Simulation summary

PBE gives CuAu-I-type GaSb0.5As0.5 ((110)-plane biaxial strain: +1.6%, cell clamped out of plane) an energy relative to the unstrained cell of 4.758 meV/atom and a mean in-plane stress, positive in tension of 1.798 GPa. PBEsol gives LuNbO4 (space group P21) a mean electron mass of 1.76 m_e. PBE+D3(BJ) gives Sn3MgO4 (space group Amm2, no. 38) (biaxial ε∥ = +1.6%, (001) plane) a static permittivity of 16.3. PET-OMat-S (machine-learned potential) gives B2 W0.5Mo0.5 a volume of 16.0 Å³/atom. PBEsol predicts that InGaAsSb (space group R3m) has a density of 5.533 g/cm³, a mean distance to the nearest neighbour of 2.609 Å, a lattice constant a of 4.309 Å, a lattice constant c of 21.35 Å and a mean distance from the As site to its 4 nearest neighbours of 2.594 Å. AM05 gives TiNbNi4Al2 (space group P4/mmm) a density of states within about 0.2 eV of the Fermi level of 0.836 states/eV per atom. r2SCAN predicts that CrF2 (space group P21/c, no. 14) (uniaxial strain ∥ [100]: +0.75%) has a volume of 13.0 Å³/atom. When unstrained CrF2 (P21/c) is measured, the volume is 12.96 Å³/atom (diffraction). PBEsol gives C (space group Fd-3m) (+5.4% shear strain between [110] and [001]) a static permittivity of 5.9. In experiments on unstrained C (diamond, Fd-3m), the static permittivity is 5.6 (at MHz). PBE predicts that InSc5N6 (space group R3) (on the lattice of InGa5N6) has a mean electron mass of 1.38 m_e. PBE gives α-quartz SiO2 (space group P3221) (+1.6% biaxial strain in the (0001) plane, other dimensions held) a mean distance to the nearest neighbour of 1.626 Å, a shortest distance from Si to its first shell of neighbours of 1.626 Å and a longest distance from Si to its first shell of neighbours of 1.628 Å. r2SCAN+rVV10 predicts that MnFe6Co (space group I4/mmm, no. 139) has a density of states within about 0.4 eV of the Fermi level of 0.721 states/eV per atom, a spin polarisation near the Fermi level of -52.37 % and a largest spin moment on one atom of 3.215 μB. LDA gives ordered Hf0.25Zr0.75O2 (space group C222, no. 21) (biaxial ε∥ = +1.5%, (100) plane) an energy relative to the unstrained cell of 3.201 meV/atom and a mean in-plane stress, positive in tension of 2.609 GPa. PBEsol predicts that a 2D slab of MnP2GeS6 (at the lattice parameters of MnP2GeSe6) has an ionization energy of 5.79 eV. PBE predicts that ordered SnS0.25Se0.375Te0.375 (space group Pmm2, no. 25) ((010)-plane biaxial strain: +2%, cell clamped out of plane) (remark: doubtful: the gap is so narrow that the bands may be crossed or inverted) has a calculated smallest direct gap of 0.292 eV. B3LYP gives ordered CdBeS1.5Se0.5 (space group Pmm2, no. 25) a calculated band gap of 3.01 eV. PBE gives PtSnSe (space group P213, no. 198) a volume of 21.5 Å³/atom. r2SCAN gives K2V9O19 (space group C2/m, no. 12) a net moment of 0.30 μB/atom. r2SCAN+rVV10 predicts that Zn2InAlO5 (space group P63/mmc) has an energy of formation of -2.19 eV/atom. PBE gives CaPbSn2Se6 (space group P4/mmm, no. 123) (remark: doubtful: it includes the strain energy of another functional's geometry) an energy of formation of -0.22 eV/atom. PBEsol gives Cs2S3 (space group Cmc21, no. 36) (biaxial ε∥ = +1%, (010) plane) a longest distance from S to its first shell of neighbours of 2.090 Å and a strain normal to the (010) plane of -1.095 %. PBEsol gives Si4CSn3 (space group Pm, no. 6) (uniaxial strain ∥ [100]: +0.8%) a volume of 21.6 Å³/atom. PBE predicts that ordered CoNiGe0.5Si1.5 (space group Pm, no. 6) (biaxial ε∥ = +1.5%, (001) plane) has a lattice constant a of 5.335 Å, a lattice constant b of 3.261 Å, a lattice constant c of 5.766 Å, a density of 6.492 g/cm³, a mean distance to the nearest neighbour of 2.298 Å and a shortest distance from Ni to its first shell of neighbours of 2.268 Å. r2SCAN predicts that CaCu2O2 (space group I41/amd) (-0.8% uniaxial strain along [110]) has a lattice constant a of 5.227 Å, a lattice constant c of 9.564 Å, a density of 5.062 g/cm³, a mean distance to the nearest neighbour of 1.934 Å, a shortest distance from Ca to its first shell of neighbours of 2.281 Å and a longest distance from Ca to its first shell of neighbours of 2.281 Å. PBEsol predicts that a sheet of GeScSbTe4 (remark: doubtful) has an electron affinity of 5.03 eV. PBE gives rocksalt NbC a volume of 11.3 Å³/atom. When it is measured, the volume is 11.16 Å³/atom (diffraction). PBE gives Ti4AlC3 (space group P63/mmc) a density of states within about 0.4 eV of the Fermi level of 0.290 states/eV per atom. WC predicts that LiBiO2 (space group P63/mmc, no. 194) has a mean electron mass of 0.40 m_e. PBE predicts that ordered NiGe0.25Si0.75 (space group Pm, no. 6) (biaxial ε∥ = +3%, (001) plane) has a lattice constant a of 5.414 Å, a lattice constant b of 3.466 Å, a lattice constant c of 5.535 Å, a density of 6.262 g/cm³, a mean distance to the nearest neighbour of 2.324 Å and a shortest distance from Ni to its first shell of neighbours of 2.299 Å. PET-MAD-S 1.6 (machine-learned potential) predicts that HfNiSi4 (space group P2/c, no. 13) (at 12 GPa) has a volume of 13.0 Å³/atom. WC gives alpha-CsPbI3 a calculated smallest direct gap of 1.332 eV. AM05 gives Ta3WSi2 (space group C2) a density of states within about 0.4 eV of the Fermi level of 0.629 states/eV per atom. PBE+D3(BJ) predicts that a 2D slab of CuAlAsI (biaxial strain ε∥ = +4.8%) (remark: doubtful) has a work function of 4.13 eV.